Cs2InBr5 (space group P4/mmm) / r2SCAN+rVV10 / volume per atom: 39.7 Å³/atom
Al3FeLa4O12 (space group #167) / r2SCAN+U / volume per atom: 11.2 Å³/atom
CrTe3V2 (space group #182) / r2SCAN+rVV10 / volume per atom: 22.8 Å³/atom
Ge4N3Ti5 (space group #166) / r2SCAN / volume per atom: 13.1 Å³/atom
As2Fe5Te2 (space group #84) / r2SCAN / volume per atom: 17.9 Å³/atom
H2MgO4Pt (space group #12) / r2SCAN / volume per atom: 9.5 Å³/atom
N2O3Ti3 (space group #12) / HSE06 / volume per atom: 11.3 Å³/atom
Pd2SbTe2 (space group #194) / r2SCAN / volume per atom: 23.4 Å³/atom
Al4CO4 (space group #4) / r2SCAN / volume per atom: 11.8 Å³/atom; vs measured: Al4CO4 (Cmc21): volume = 12.46 Å³/atom (diffraction)
CdO2 (space group #58) / r2SCAN+rVV10 / volume per atom: 12.5 Å³/atom
ordered CdTe0.5Se0.5 (space group #115) / HSE06 / volume per atom: 32.0 Å³/atom
ClGa3MgOS4 (space group #164) / r2SCAN+rVV10 / volume per atom: 19.0 Å³/atom
GeNi2O14Tc2Te (space group #163) / r2SCAN+U+rVV10 / volume per atom: 12.5 Å³/atom
MgTe (space group #62) / rev-vdW-DF2 / volume per atom: 33.5 Å³/atom; vs measured: MgTe (P63mc): volume = 32.42 Å³/atom (diffraction)
BeCd2S4Zn (space group #7) / r2SCAN / volume per atom: 20.6 Å³/atom
I2Sb2V (space group #166) / r2SCAN+rVV10 / volume per atom: 33.1 Å³/atom
Bi2S3 (space group Ia-3) / r2SCAN+rVV10 / volume per atom: 27.6 Å³/atom; vs measured: Bi2S3 (Pnma): volume = 25.35 Å³/atom (diffraction)
Al6Mg9Na8P16Si (space group #1) / r2SCAN / volume per atom: 20.8 Å³/atom
Bi3Na4O12Ta (space group #148) / r2SCAN / volume per atom: 14.0 Å³/atom
Sr4PbO6 (space group R-3c) / r2SCAN / volume per atom: 16.1 Å³/atom
KC3ON4H (space group #15), spin-restricted / r2SCAN / volume per atom: 11.7 Å³/atom
CGa7N7Si (space group #160) / r2SCAN / volume per atom: 11.3 Å³/atom
B4HfMo (space group #191) / r2SCAN / volume per atom: 9.3 Å³/atom
β-GaSe (space group #194) / HSE06+D3 / volume per atom: 23.7 Å³/atom; vs measured: volume = 24.24 Å³/atom (diffraction)